Within GGA-PBEsol, D019 Fe₃Sn (space group P6₃/mmc, No. 194) is found to have a phonon-limited resistivity along the most conductive direction at 300 K of 13.20 μΩ·cm, an average current spin polarisation with electron–phonon scattering alone of 55 %, a magnitude of the mean phonon-limited current spin polarization of 55 % and a phonon-limited current spin polarization P, maximized over direction of 56 %. Ba1 Pd1 Sb1 (space group P-6m2, No. 187) was studied in r²SCAN, where its phonon-limited resistivity along the most conductive direction at 300 K equals 20.37 μΩ·cm, its maximum-to-minimum directional resistivity ratio equals 13.77, its ρph(77 K) from Ziman's formula with r2SCAN equals 6.36 μΩ·cm, its r2SCAN relative temperature coefficient of the electron-phonon resistivity, d(ln ρ)/dT, at 300 K equals 0.34 % per K, its Drude relaxation time at 300 K (r2SCAN) equals 9.5 fs and its Drude plasma frequency calculated with r2SCAN equals 4.17 eV. Within GGA-PBEsol, Fe3AuN (space group Pm-3m) is found to have a phonon-limited resistivity along the most conductive direction at 300 K of 32.95 μΩ·cm, an average current spin polarisation with electron–phonon scattering alone of 52 %, a magnitude of the mean phonon-limited current spin polarization of 52 % and a phonon-limited current spin polarization P, maximized over direction of 52 %. Within GGA-PBEsol, Cd1 P1 Pd5 (space group P4/mmm, No. 123) is found to have a phonon-limited resistivity along the most conductive direction at 300 K of 9.59 μΩ·cm, a maximum-to-minimum directional resistivity ratio of 1.19, an electron-phonon resistivity at 77 K in the Ziman approximation of 1.78 μΩ·cm, a phonon-limited temperature coefficient of resistivity α (300 K) of 0.36 % per K, a τ_Drude(300 K) of 22.1 fs and a plasma frequency (PBEsol) of 4.54 eV. Ca1 H3 Ir1 (space group Pm-3m, No. 221) was studied in GGA-PBEsol, where its phonon-limited resistivity along the most conductive direction at 300 K equals 2.33 μΩ·cm, its maximum-to-minimum directional resistivity ratio equals 1.00, its electron-phonon resistivity at 77 K in the Ziman approximation equals 0.25 μΩ·cm, its phonon-limited temperature coefficient of resistivity α (300 K) equals 0.60 % per K, its τ_Drude(300 K) equals 43.0 fs and its plasma frequency (PBEsol) equals 6.99 eV. Within r²SCAN, Ba1 Bi1 Pd1 (space group P6₃/mmc, No. 194) is found to have a phonon-limited resistivity along the most conductive direction at 300 K of 31.75 μΩ·cm, a maximum-to-minimum directional resistivity ratio of 26.85, a ρph(77 K) from Ziman's formula with r2SCAN of 10.95 μΩ·cm, a r2SCAN relative temperature coefficient of the electron-phonon resistivity, d(ln ρ)/dT, at 300 K of 0.34 % per K, a Drude relaxation time at 300 K (r2SCAN) of 6.8 fs and a Drude plasma frequency calculated with r2SCAN of 3.93 eV. Within GGA-PBEsol, KZn2As2 (space group I4/mmm) is found to have a phonon-limited resistivity along the most conductive direction at 300 K of 24.95 μΩ·cm, a maximum-to-minimum directional resistivity ratio of 20.99, an electron-phonon resistivity at 77 K in the Ziman approximation of 7.81 μΩ·cm, a phonon-limited temperature coefficient of resistivity α (300 K) of 0.34 % per K, a τ_Drude(300 K) of 8.4 fs and a plasma frequency (PBEsol) of 3.99 eV. Mg3 N1 Na1 (space group P6₃/mmc, No. 194) was studied in GGA-PBEsol, where its phonon-limited resistivity along the most conductive direction at 300 K equals 27.19 μΩ·cm, its maximum-to-minimum directional resistivity ratio equals 1.97, its electron-phonon resistivity at 77 K in the Ziman approximation equals 6.11 μΩ·cm, its phonon-limited temperature coefficient of resistivity α (300 K) equals 0.38 % per K, its τ_Drude(300 K) equals 10.9 fs and its plasma frequency (PBEsol) equals 3.33 eV. Within GGA-PBEsol, orthorhombic nickel monosilicide (space group Pnma, No. 62) is found to have a phonon-limited resistivity along the most conductive direction at 300 K of 8.58 μΩ·cm, a maximum-to-minimum directional resistivity ratio of 1.06, an electron-phonon resistivity at 77 K in the Ziman approximation of 0.99 μΩ·cm, a phonon-limited temperature coefficient of resistivity α (300 K) of 0.39 % per K, a τ_Drude(300 K) of 19.4 fs and a plasma frequency (PBEsol) of 5.35 eV. As measured, it has a plasma energy of 3.8 eV (Drude fit to optical constants). Ca1 Co2 Si2 (space group I4/mmm, No. 139) was studied in r²SCAN, where its phonon-limited resistivity along the most conductive direction at 300 K equals 8.44 μΩ·cm, its maximum-to-minimum directional resistivity ratio equals 1.68, its ρph(77 K) from Ziman's formula with r2SCAN equals 1.06 μΩ·cm, its r2SCAN relative temperature coefficient of the electron-phonon resistivity, d(ln ρ)/dT, at 300 K equals 0.41 % per K, its Drude relaxation time at 300 K (r2SCAN) equals 24.9 fs and its Drude plasma frequency calculated with r2SCAN equals 4.12 eV. Bi2 Ca1 (space group Cmcm, No. 63) was studied in GGA-PBEsol, where its phonon-limited resistivity along the most conductive direction at 300 K equals 16.12 μΩ·cm, its maximum-to-minimum directional resistivity ratio equals 7.22 and its ρ(300 K) for 8 nm × 8 nm wire equals 29.6 μΩ·cm. Within GGA-PBEsol, Pb1 Zr3 (space group Cmcm, No. 63) is found to have a phonon-limited resistivity along the most conductive direction at 300 K of 50.39 μΩ·cm, a maximum-to-minimum directional resistivity ratio of 1.36, an electron-phonon resistivity at 77 K in the Ziman approximation of 10.36 μΩ·cm, a phonon-limited temperature coefficient of resistivity α (300 K) of 0.35 % per K, a τ_Drude(300 K) of 9.1 fs and a plasma frequency (PBEsol) of 3.01 eV. Tc1 Ti2 W4 (space group I4/mmm, No. 139) was studied in r²SCAN, where its phonon-limited resistivity along the most conductive direction at 300 K equals 7.94 μΩ·cm, its maximum-to-minimum directional resistivity ratio equals 2.41, its ρph(77 K) from Ziman's formula with r2SCAN equals 1.23 μΩ·cm, its r2SCAN relative temperature coefficient of the electron-phonon resistivity, d(ln ρ)/dT, at 300 K equals 0.38 % per K, its Drude relaxation time at 300 K (r2SCAN) equals 15.9 fs and its Drude plasma frequency calculated with r2SCAN equals 5.59 eV. Within GGA-PBEsol, Fe2NiSi (space group F-43m) is found to have a phonon-limited resistivity along the most conductive direction at 300 K of 10.67 μΩ·cm, an average current spin polarisation with electron–phonon scattering alone of 84 %, a magnitude of the mean phonon-limited current spin polarization of 84 % and a phonon-limited current spin polarization P, maximized over direction of 84 %. Within GGA-PBEsol, Ca1 Pt1 Si1 (space group I4₁md, No. 109) is found to have a phonon-limited resistivity along the most conductive direction at 300 K of 62.25 μΩ·cm, a maximum-to-minimum directional resistivity ratio of 1.01, an electron-phonon resistivity at 77 K in the Ziman approximation of 9.75 μΩ·cm, a phonon-limited temperature coefficient of resistivity α (300 K) of 0.37 % per K, a τ_Drude(300 K) of 8.3 fs and a plasma frequency (PBEsol) of 3.07 eV. half-Heusler MgCuBi (space group F-43m) was studied in GGA-PBEsol, where its phonon-limited resistivity along the most conductive direction at 300 K equals 14.58 μΩ·cm, its maximum-to-minimum directional resistivity ratio equals 1.00, its electron-phonon resistivity at 77 K in the Ziman approximation equals 2.86 μΩ·cm, its phonon-limited temperature coefficient of resistivity α (300 K) equals 0.35 % per K, its τ_Drude(300 K) equals 22.7 fs and its plasma frequency (PBEsol) equals 3.84 eV. Within r²SCAN, Cu1 Li1 Pt2 (space group P2/m, No. 10) is found to have a phonon-limited resistivity along the most conductive direction at 300 K of 3.51 μΩ·cm. Within GGA-PBEsol, Na1 Pd1 (space group P-6m2, No. 187) is found to have a phonon-limited resistivity along the most conductive direction at 300 K of 4.25 μΩ·cm, a maximum-to-minimum directional resistivity ratio of 1.17 and a ρ(300 K) for 8 nm × 8 nm wire of 11.1 μΩ·cm. Hf3HgB4 (space group P-6m2) was studied in GGA-PBEsol, where its phonon-limited resistivity along the most conductive direction at 300 K equals 8.04 μΩ·cm, its maximum-to-minimum directional resistivity ratio equals 9.24, its electron-phonon resistivity at 77 K in the Ziman approximation equals 1.79 μΩ·cm, its phonon-limited temperature coefficient of resistivity α (300 K) equals 0.394 % per K, its τ_Drude(300 K) equals 23.4 fs and its plasma frequency (PBEsol) equals 4.27 eV. Li2Ag5In (space group I4/mmm) was studied in GGA-PBEsol, where its phonon-limited resistivity along the most conductive direction at 300 K equals 5.19 μΩ·cm, its maximum-to-minimum directional resistivity ratio equals 1.19, its electron-phonon resistivity at 77 K in the Ziman approximation equals 1.06 μΩ·cm, its phonon-limited temperature coefficient of resistivity α (300 K) equals 0.36 % per K, its τ_Drude(300 K) equals 18.5 fs and its plasma frequency (PBEsol) equals 6.74 eV. Within r²SCAN, LaMg2As2 (space group P-3m1) is found to have a phonon-limited resistivity along the most conductive direction at 300 K of 44.70 μΩ·cm. Within r²SCAN, Nb1 W1 (space group P4/nmm, No. 129) is found to have a phonon-limited resistivity along the most conductive direction at 300 K of 5.20 μΩ·cm, a maximum-to-minimum directional resistivity ratio of 1.16, a ρph(77 K) from Ziman's formula with r2SCAN of 0.69 μΩ·cm, a r2SCAN relative temperature coefficient of the electron-phonon resistivity, d(ln ρ)/dT, at 300 K of 0.37 % per K, a Drude relaxation time at 300 K (r2SCAN) of 15.1 fs and a Drude plasma frequency calculated with r2SCAN of 7.72 eV. Within GGA-PBEsol, Ga1 Re2 (space group P6₃/mmc, No. 194) is found to have a phonon-limited resistivity along the most conductive direction at 300 K of 21.53 μΩ·cm, a maximum-to-minimum directional resistivity ratio of 1.43 and a ρ(300 K) for 8 nm × 8 nm wire of 32.0 μΩ·cm. Within GGA-PBEsol, In1 Na1 Pd2 (space group I4/mmm, No. 139) is found to have a phonon-limited resistivity along the most conductive direction at 300 K of 2.77 μΩ·cm, a maximum-to-minimum directional resistivity ratio of 2.35, an electron-phonon resistivity at 77 K in the Ziman approximation of 0.90 μΩ·cm, a phonon-limited temperature coefficient of resistivity α (300 K) of 0.346 % per K, a τ_Drude(300 K) of 26.9 fs and a plasma frequency (PBEsol) of 6.36 eV. Within GGA-PBEsol, Hf2ReRh (space group Fm-3m) is found to have a phonon-limited resistivity along the most conductive direction at 300 K of 8.92 μΩ·cm, a maximum-to-minimum directional resistivity ratio of 1.00, an electron-phonon resistivity at 77 K in the Ziman approximation of 1.32 μΩ·cm, a phonon-limited temperature coefficient of resistivity α (300 K) of 0.36 % per K, a τ_Drude(300 K) of 51.1 fs and a plasma frequency (PBEsol) of 3.28 eV. Au1 In1 Pd2 (space group I4/mmm, No. 139) was studied in GGA-PBEsol, where its phonon-limited resistivity along the most conductive direction at 300 K equals 3.64 μΩ·cm, its maximum-to-minimum directional resistivity ratio equals 1.81, its electron-phonon resistivity at 77 K in the Ziman approximation equals 1.03 μΩ·cm, its phonon-limited temperature coefficient of resistivity α (300 K) equals 0.347 % per K, its τ_Drude(300 K) equals 23.4 fs and its plasma frequency (PBEsol) equals 6.35 eV. CrB-type VB (space group Cmcm) was studied in GGA-PBEsol, where its phonon-limited resistivity along the most conductive direction at 300 K equals 7.99 μΩ·cm, its maximum-to-minimum directional resistivity ratio equals 1.52, its electron-phonon resistivity at 77 K in the Ziman approximation equals 0.32 μΩ·cm, its phonon-limited temperature coefficient of resistivity α (300 K) equals 0.50 % per K, its τ_Drude(300 K) equals 30.6 fs and its plasma frequency (PBEsol) equals 4.20 eV. Be1 Co2 Ti1 (space group Fm-3m, No. 225) was studied in GGA-PBEsol, where its phonon-limited resistivity along the most conductive direction at 300 K equals 11.64 μΩ·cm, its maximum-to-minimum directional resistivity ratio equals 1.00, its electron-phonon resistivity at 77 K in the Ziman approximation equals 1.16 μΩ·cm, its phonon-limited temperature coefficient of resistivity α (300 K) equals 0.414 % per K, its τ_Drude(300 K) equals 104.8 fs and its plasma frequency (PBEsol) equals 2.00 eV. As1 Sb2 Se1 Th2 (space group P4mm, No. 99) was studied in GGA-PBEsol, where its phonon-limited resistivity along the most conductive direction at 300 K equals 8.12 μΩ·cm, its maximum-to-minimum directional resistivity ratio equals 94.38, its electron-phonon resistivity at 77 K in the Ziman approximation equals 2.16 μΩ·cm, its phonon-limited temperature coefficient of resistivity α (300 K) equals 0.35 % per K, its τ_Drude(300 K) equals 17.3 fs and its plasma frequency (PBEsol) equals 4.83 eV. Within r²SCAN, LaCl (lanthanum monochloride) (space group P6₃/mmc, No. 194) is found to have a phonon-limited resistivity along the most conductive direction at 300 K of 13.30 μΩ·cm, a maximum-to-minimum directional resistivity ratio of 27.31, a ρph(77 K) from Ziman's formula with r2SCAN of 3.58 μΩ·cm, a r2SCAN relative temperature coefficient of the electron-phonon resistivity, d(ln ρ)/dT, at 300 K of 0.351 % per K, a Drude relaxation time at 300 K (r2SCAN) of 17.2 fs and a Drude plasma frequency calculated with r2SCAN of 3.81 eV. Within GGA-PBEsol, Ni2 Si2 Th1 (space group I4/mmm, No. 139) is found to have a phonon-limited resistivity along the most conductive direction at 300 K of 11.67 μΩ·cm, a maximum-to-minimum directional resistivity ratio of 1.94, an electron-phonon resistivity at 77 K in the Ziman approximation of 2.72 μΩ·cm, a phonon-limited temperature coefficient of resistivity α (300 K) of 0.37 % per K, a τ_Drude(300 K) of 13.0 fs and a plasma frequency (PBEsol) of 4.67 eV. Within r²SCAN, B3 Cd1 Hf1 Mg1 (space group P-3m1, No. 164) is found to have a phonon-limited resistivity along the most conductive direction at 300 K of 8.56 μΩ·cm, a maximum-to-minimum directional resistivity ratio of 12.68, a ρph(77 K) from Ziman's formula with r2SCAN of 2.20 μΩ·cm, a r2SCAN relative temperature coefficient of the electron-phonon resistivity, d(ln ρ)/dT, at 300 K of 0.389 % per K, a Drude relaxation time at 300 K (r2SCAN) of 16.8 fs and a Drude plasma frequency calculated with r2SCAN of 4.85 eV.